DFT-PBEsol predicts that ordered LiCdBr₀.₅Cl₂.₅ in P1, no. 1 (remark: without LO-TO splitting) has a top zone-centre optical mode of 284 cm⁻¹.
DFT-PBEsol gives Ca₄Pt in Pm-3m, no. 221 (on the lattice of Ca4Ni) (remark: without LO-TO splitting) a top zone-centre optical mode of 245 cm⁻¹.
optPBE-vdW predicts that Y2Ga in I4/mmm (remark: without LO-TO splitting) has a top zone-centre optical mode of 145 cm⁻¹.
Experiment gives CdCO3 (R-3c) at ambient pressure a highest zone-centre phonon of 1393 cm⁻¹ (powder, Raman at ambient conditions). DFT (r2SCAN) gives otavite (CdCO₃) (at 3 GPa) (remark: without LO-TO splitting) a top zone-centre optical mode of 1422 cm⁻¹.
PET-MAD-S 1.6 (machine-learned potential) predicts that CdSc₂SiN₄ in I-42m, no. 121 (at 10 GPa) (remark: without LO-TO splitting) has a top zone-centre optical mode of 842 cm⁻¹.
hybrid DFT (HSE06) predicts that Sc₂NiAs in Amm2, no. 38 (-3% biaxial strain in the (001) plane) (remark: without LO-TO splitting) has a top zone-centre optical mode of 291 cm⁻¹.
hybrid DFT (HSE06) gives PdPbF₆ in R-3, no. 148 (+2% biaxial strain in the (0001) plane) (remark: doubtful: it relaxed to a cell whose proportions differ from the given one's by over 8%; without LO-TO splitting) a top zone-centre optical mode of 575 cm⁻¹.
MACE-MPA-0 (machine-learned potential) predicts that Hf₂Pd₂LiAg in Amm2, no. 38 (remark: without LO-TO splitting) has a top zone-centre optical mode of 436 cm⁻¹.
PET-OMat-S (machine-learned potential) gives MgTaRh₂ in I4/mmm, no. 139 (remark: without LO-TO splitting) a top zone-centre optical mode of 317 cm⁻¹.
GFN1-xTB (tight binding) gives In₄NP₃ in Amm2, no. 38 (remark: without LO-TO splitting) a top zone-centre optical mode of 368 cm⁻¹.
rVV10 gives NaGaSTe in P-3m1 (on the lattice of InGaSTe) (remark: without LO-TO splitting) a top zone-centre optical mode of 235 cm⁻¹.
DFT-PBEsol predicts that Na₃Ag₂AuF₆ in C2/m, no. 12 (-0.8% biaxial strain in the (001) plane) (remark: without LO-TO splitting) has a top zone-centre optical mode of 517 cm⁻¹.